Calculated properties

compound; space group; system; functional; remark; result; experiment
VCuBr2F; P2/m, #10; -; DFT (PBEsol); -; ΔHf -0.92 eV/atom; -
VNbSe4; P-6m2, #187; -0.8% biaxial strain in the (0001) plane; vdW-DF-cx; -; magnetic moment per atom 0.14 Bohr magnetons per atom; -
ZrSnSe4; -; 2D slab, +1.5% biaxial strain in its plane; r2SCAN meta-GGA; without LO-TO splitting; ω_max(Γ) 250 cm^-1; -
NaBaZrTaO6; F-43m, #216; -; SevenNet-l3i5 (machine-learned potential); -; cell volume per atom 14.1 Å^3/atom; -
TaNb2VO10; P-4; -; DFT (PBEsol); -; "a 6.860 Å; unit cell dimension c 4.048 Å; volumetric mass density 5.035 g/cc; nearest-neighbor distance averaged over all atoms 1.783 Å"; -
Nb4VC2N3; P-6m2, #187; -; DFT (PBEsol); -; "a 2.937 Å; unit cell dimension c 14.00 Å; volumetric mass density 7.754 g/cc; nearest-neighbor distance averaged over all atoms 2.180 Å"; -
Gd4IrSn; F-43m, #216; -; PBE+U; -; cell volume per atom 27.8 Å^3/atom; -
osbornite (TiN); -; -; DFT (PBE); -; ΔHf -1.74 eV/atom; formation enthalpy = -334 kJ/mol
ScTaFeCo; P4mm; -; DFT (PBEsol); -; computed band-gap energy 0.00 eV; -
AuAgIn3; C2, #5; on the lattice of AuAgSn3; DFT (PBEsol); doubtful; DOS within ~0.2 eV of EF 0.434 states/eV per atom; -
ordered MnHg0.5Cd0.5; Fm-3m, #225; -1.2% uniaxial strain along [111]; PET-OMat-S (machine-learned potential); -; "strain energy per atom 1.165 meV atom⁻¹; longitudinal stress in uniaxial tension (+) or compression (−) -1.731 GPa"; -
HfMoCN; P3m1; -; DFT-LDA; -; ΔHf -0.86 eV/atom; -
gamma-CuTi-type TiAg; -; +1.5% biaxial strain in the (001) plane; PET-OMAD-S (machine-learned potential); -; "strain energy per atom 2.690 meV atom⁻¹; average in-plane normal stress (+ tensile, − compressive) 1.527 GPa"; -
Ta3SbO10; Pm, #6; +1.6% uniaxial strain along [100], other dimensions held; DFT (PBEsol); doubtful; directional harmonic mean hole mass ⟨1/mh*⟩⁻¹ 4.784 mₑ; -
MgMn4S6; R-3; -2.4% biaxial strain in the (0001) plane; WC; -; "DOS within ~0.4 eV of EF 0.599 states/eV per atom; spin polarization around the Fermi energy 0.19 %; maximum local spin moment 2.856 μB"; -
CdSnGe2O7; C2, #5; -1% uniaxial strain along [100]; r2SCAN meta-GGA; -; "directional harmonic mean hole mass ⟨1/mh*⟩⁻¹ 2.289 mₑ; strain energy per atom 0.624 meV atom⁻¹; longitudinal stress in uniaxial tension (+) or compression (−) -1.392 GPa"; -
face-centered cubic Pb; -; -; LAK; -; cell volume per atom 35.0 Å^3/atom; volume = 30.32 Å³/atom (diffraction)
Mn2NiZn; P4/mmm, #123; +1% uniaxial strain along [100]; DFT (PBEsol); -; cell volume per atom 12.3 Å^3/atom; -
Zr2TaNbN4; Pmm2, #25; +2% biaxial strain in the (001) plane; PET-MAD-S 1.6 (machine-learned potential); -; cell volume per atom 11.6 Å^3/atom; -
TaNbCo4; F-43m; -; SCAN; -; "DOS within ~0.2 eV of EF 0.749 states/eV per atom; spin polarization around the Fermi energy 28.71 %; maximum local spin moment 1.360 μB"; -
Bi5SbTe6; P3m1, #156; +0.75% biaxial strain in the (0001) plane; PBE+D3(BJ); -; "a 4.434 Å; unit cell dimension c 23.57 Å; volumetric mass density 7.997 g/cc; nearest-neighbor distance averaged over all atoms 3.092 Å; shortest center-to-vertex distance in the Bi coordination polyhedron 3.066 Å; maximum distance from Bi to its first-shell neighbors 3.256 Å"; -
WMoSe4; -; sheet, on the lattice of WMoS4; GLLB-SC; -; computed min. direct gap 2.068 eV; -
AlF3; Pm-3m, #221; started as Pm-3m; PET-OMat-S (machine-learned potential); -; cell volume per atom 12.0 Å^3/atom; AlF3 (R-3c): volume = 10.90 Å³/atom (diffraction)
ordered CsI0.5Br0.5; Fm-3m, #225; -; LAK; -; computed min. direct gap 4.854 eV; -